## ScZr2C2O2 (space group R-3m)
DFT-r2SCAN results
formation energy from the elements: -1.8 eV atom⁻¹

## monoclinic Cu11Au7Si2 (space group Cm)
DFT-r2SCAN results
formation energy from the elements: 0.0 eV atom⁻¹

## tetragonal Rb2BiNbO6 (space group P4mm)
DFT-r2SCAN results
average volume per atom: 14 Å3/atom

## orthorhombic YSc7V7O28(NO4) (space group Fmm2)
DFT-HSE06 results
volumetric mass density: 3.83 g/cm3
E_hull (compound itself excluded from the hull): 51 meV atom⁻¹

## Bi2SeS2 (space group Pnma)
r2SCAN+rVV10 results
shear modulus of elasticity: 12 GPa
Young's modulus: 33 GPa

## monoclinic Ba2VSe4 (space group P2_1/m)
r2SCAN+rVV10 results
shear modulus of elasticity: 15 GPa
Young's modulus: 39 GPa

## rhombohedral Zn2In4Se7S (space group R3m)
DFT-r2SCAN results
shear modulus of elasticity: 26 GPa
Young's modulus: 69 GPa

## (201) monoclinic Mg4CdS5 surface (space group C2/m)
r2SCAN+rVV10 results
surface energy per unit area: 0.8 J/m^2

## WAlGe (space group P3212), (2-1-11) surface, sites: 1
RPA, on RPBE's structures results
RPA adsorption energy of C: 1.32 eV

## ZnP6ON10 (space group C2/m)
DD-r2SCANH with spin-orbit coupling results
calculated band gap E_g: 6.3 eV

## monoclinic Sc2OsSi2 (space group C2/m)
DFT-r2SCAN results
average volume per atom: 17 Å3/atom

## triclinic GaNb7S16 (space group P1), no spin
r2SCAN+rVV10 results
formation energy from the elements: -1.1 eV atom⁻¹

## rhombohedral NaBa3CuTe4 (space group R3m)
DFT-r2SCAN results
total magnetic moment per atom: 0.0 μB per atom

## monoclinic Li4MoO5 (space group C2/c)
r2SCAN+U results
average volume per atom: 10 Å3/atom
lab value: Li4MoO5 (P-1): volume 8.91 Å³/atom (diffraction)

## tetragonal HfTaSiBO8 (space group I-4m2)
DFT-r2SCAN results
calculated smallest direct gap: 4.01 eV

## ZrO2 (space group P-3m1)
DFT-HSE06 results
calculated band gap E_g: 5.5 eV
lab value: ZrO2 (phase not stated): band gap 5.8 eV

## (332) cubic Th4Ge3 surface (space group I-43d)
DFT-r2SCAN results
surface energy per unit area: 1.4 J/m^2

## monoclinic La2NiCu2 (space group C2/m)
DFT-r2SCAN results
formation energy from the elements: -0.2 eV atom⁻¹

## cinnabar-type HgSe (space group P3121)
DFT-r2SCAN results
shear modulus of elasticity: 11 GPa
Young's modulus: 26 GPa
lab value: HgSe (F-43m): shear modulus 14.8 GPa (isotropic average of measured elastic constants)

## orthorhombic Zr2Fe2GeSi (space group Pmc2_1)
DFT-r2SCAN results
formation energy from the elements: -0.7 eV atom⁻¹

## orthorhombic LiAlCr2V2O8 (space group Cmc2_1)
r2SCAN+U results
compression modulus: 201 GPa

## monoclinic CuH2S4 (space group C2/m)
r2SCAN+rVV10 results
volumetric mass density: 2.80 g/cm3
E_hull (compound itself excluded from the hull): 93 meV atom⁻¹
cohesive energy per atom: 3.09 eV atom⁻¹
electronic DOS g(E_F): 0.16 per eV per atom

## triclinic CsRbTeCl2F4 (space group P-1)
DFT-r2SCAN results
average volume per atom: 26 Å3/atom

## monoclinic Os2Si2TeSe (space group P2_1)
DFT-PBEsol results
volumetric mass density: 10.23 g/cm3
E_hull (compound itself excluded from the hull): 146 meV atom⁻¹

## Li4YbMg4 (space group I4/mmm), (210) surface
DFT-r2SCAN results
surface energy per unit area: 0.7 J/m^2

## orthorhombic BaNdGaO4 (space group P2_12_12_1)
r2SCAN+U results
remark: 4f moments left out
total magnetic moment per atom: 0.0 μB per atom

## rhombohedral CaTh(BO3)2 (space group R-3)
DFT-r2SCAN results
volumetric mass density: 5.07 g/cm3
E_hull (compound itself excluded from the hull): 54 meV atom⁻¹
cohesive energy per atom: 7.00 eV atom⁻¹

## AcNi2As2 (space group I4/mmm), (103) surface, no spin
DFT-r2SCAN results
surface energy per unit area: 0.7 J/m^2

## ZrSnSeS2 (space group Pnma)
r2SCAN+rVV10, with faces that a learned potential relaxed and DFT didn't results
E_f (5 nm NP, from slabs relaxed by MLIP, not DFT): -1.177 eV atom⁻¹

## orthorhombic Ni8Al2Si (space group Cmmm)
DFT-r2SCAN results
remark: the magnetic order is undecided
largest site-resolved magnetic moment: 0.37 Bohr magnetons
magnetic polarization J: 0.13 T
magnitude of the spin polarisation P at the Fermi energy: 58 %
energy of the lowest non-ferromagnetic order relative to the ferromagnetic state: 0.0 meV per magnetic atom

## monoclinic SnSiO3 (space group P2/c)
DFT-r2SCAN results
compression modulus: 44 GPa

## tetragonal BaHgTe2 (space group I4/mcm), Va(Hg) (q = 0), Hg-rich
r2SCAN+rVV10 results
formation energy E_f: 1.2 eV